{"compound": "ZnSe", "system": "(110)-oriented film, roughly 12 Å in thickness, outermost Se sites occupied by S", "method": "HSE06@PBE", "electron affinity [eV]": 3.70}
{"compound": "ZrSn₂PtSe₈", "space_group": "P2/m", "system": "two-dimensional (2D) nanosheet, number of layers: 2", "method": "LDA", "electron affinity [eV]": 5.59}
{"compound": "Al₄GeO₈(001) surface", "space_group": "C2/m", "system": "7.6 Å thick film", "method": "HSE06@PBE", "electron affinity [eV]": 4.18}
{"compound": "AlBAs₂(11-20) surface", "space_group": "R3m", "system": "16.7 Å thick film", "method": "PBEsol+D3(BJ)", "electron affinity [eV]": 4.31}
{"compound": "Ga₂Al₃As₂Sb₃(010) surface", "space_group": "Cm", "system": "4.3 Å thick film", "method": "PW91", "electron affinity [eV]": 3.53}
{"compound": "LiNbO3-type LiTaO₃(11-20) surface", "system": "10.3 Å thick film", "method": "PBEsol", "electron affinity [eV]": 3.33}
{"compound": "InGaAsSb", "space_group": "R3m", "system": "(11-20) surface, 6.4 Å film", "method": "LDA", "electron affinity [eV]": 4.97}
{"compound": "Al₅InP₆(010) surface", "space_group": "Cm", "system": "11.7 Å thick film", "method": "PBEsol", "electron affinity [eV]": 4.53}
{"compound": "orthorhombic GeS", "space_group": "Pnma", "system": "sheet, 4 layers", "expt.": "GeS (Pnma): electron affinity = 4.11 eV (photoemission ionisation energy minus band gap)", "method": "LDA", "electron affinity [eV]": 3.89}
{"compound": "AlOCl", "space_group": "Pmmn", "system": "two-dimensional (2D) nanosheet, number of layers: 2", "method": "optB86b-vdW", "electron affinity [eV]": 2.00}
{"compound": "BiCuSeO", "space_group": "P4/nmm", "system": "(100) surface, 7.9 Å film", "method": "PBEsol", "electron affinity [eV]": 3.90}
{"compound": "AlSe", "system": "sheet", "method": "LAK", "electron affinity [eV]": 3.53}